First-principles data

DFT-PBEsol gives a N substitutional on O (NO) (site 3 of 3) in a sheet of Np1 O5 Se1 (doped with 5% nitrogen) a calculated maximum gap around the Fermi energy of 0.719 eV and a calculated E_LUMO − E_HOMO of 0.000 eV.
HISS+SOC predicts that Sb substituting for In in TlSe-type InGaTe2 (space group I4/mcm) (1 in 8) has a calculated maximum gap around the Fermi energy of 0.249 eV and a calculated E_LUMO − E_HOMO of 0.249 eV.
DFT-HSE06 predicts that a neutral La vacancy in LaAuOS (space group Cmme) (32-atom cell) has a calculated maximum gap around the Fermi energy of 1.565 eV and a calculated E_LUMO − E_HOMO of 0.000 eV.
In the lab, undoped Ag1 C1 N1 O1 (Cmcm) shows an optical gap of 4.0 eV (optical). r2SCAN+D3(BJ) gives a Cu substitutional on Ag (CuAg) in Ag1 C1 N1 O1 (space group No. 63) (doped with 12.5% copper) a calculated maximum gap around the Fermi energy of 2.214 eV and a calculated E_LUMO − E_HOMO of 2.214 eV.
In experiments on undoped Al2SiO5 (andalusite, Pnnm), the band gap is 9.2 eV (300 K, normal-incidence specular reflectance). DFT-HSE06 gives In substituting for Si in Al2SiO5 (space group Pnnm) (1 in 4) a calculated maximum gap around the Fermi energy of 3.126 eV, a calculated E_LUMO − E_HOMO of 2.916 eV, a total magnetization of the cell of 1 Bohr magnetons and a maximum local spin moment of 0.535 Bohr magnetons.
evGW@r2SCAN gives Ca5P3H (space group P63/mcm) a calculated maximum gap around the Fermi energy of 1.865 eV and a calculated E_LUMO − E_HOMO of 1.865 eV.
DFT-r2SCAN gives a Cl substitutional on O (ClO) (next to 1 Cd, 3 Na and 2 Sn) in Cd1 Na2 O4 Sn1 (space group No. 10) (site fraction 1/16) a calculated maximum gap around the Fermi energy of 1.613 eV and a calculated E_LUMO − E_HOMO of 0.000 eV.
Experimentally, undoped ZnSnAs2 (I-42d) has a band gap of 0.7 eV. DFT-r2SCAN predicts that Mg substituting for Zn in chalcopyrite ZnSnAs2 (space group I-42d) (1 in 8) has a calculated maximum gap around the Fermi energy of 0.377 eV and a calculated E_LUMO − E_HOMO of 0.377 eV.
DFT-HSE06 gives a Pb substitutional on In (PbIn) in Al3 As5 B1 In1 (space group No. 160) (site fraction 1/4) a calculated maximum gap around the Fermi energy of 0.479 eV.
DFT-HSE06 gives a Bi substitutional on Sb (BiSb) (6-fold site) in La1 O12 Sb5 (space group No. 166) (site fraction 1/10) a calculated maximum gap around the Fermi energy of 3.384 eV and a calculated E_LUMO − E_HOMO of 3.384 eV.
WC gives a Na substitutional on Sr (NaSr) in cubic double perovskite Sr2AlNbO6 (doped with 25% sodium) a calculated maximum gap around the Fermi energy of 3.132 eV and a calculated E_LUMO − E_HOMO of 0.000 eV.
DFT-PBEsol predicts that a P substitutional on N (PN) in N1 O3 Sr2 Ta1 (space group No. 63) (doped with 25% phosphorus) has a calculated maximum gap around the Fermi energy of 0.443 eV and a calculated E_LUMO − E_HOMO of 0.443 eV.